DFT results

Compound & Space group & System & Method & Remark & Result & experimental value \\
\hline
cubic BaSnO$_{3}$ & Pm$\bar{3}$m & - & PBEsol & - & volume 14.1 Å³/atom & volume 13.87 Å³/atom (diffraction) \\
TiSiC$_{2}$ & P3m1 & vanadium-for-Ti substitution, 1 in 9 & RPBE & doubtful: it includes the strain energy of another functional's geometry & substitution energy 0.88 eV & - \\
(0001) beta-Si$_{3}$N$_{4}$ surface & P6$_{3}$/m & 5.9 Å film & PET-OMat-S (machine-learned potential) & - & surface energy 2.61 J/m2 & Si3N4 (phase not stated): mean surface energy 1.8 J/m² (clean powder surface) \\
Cu$_{2}$O & Pn$\bar{3}$m & neutral O self-interstitial, 24-atom cell, Cu-rich & rev-vdW-DF2 & doubtful: it includes the strain energy of another functional's geometry & formation energy 1.38 eV & - \\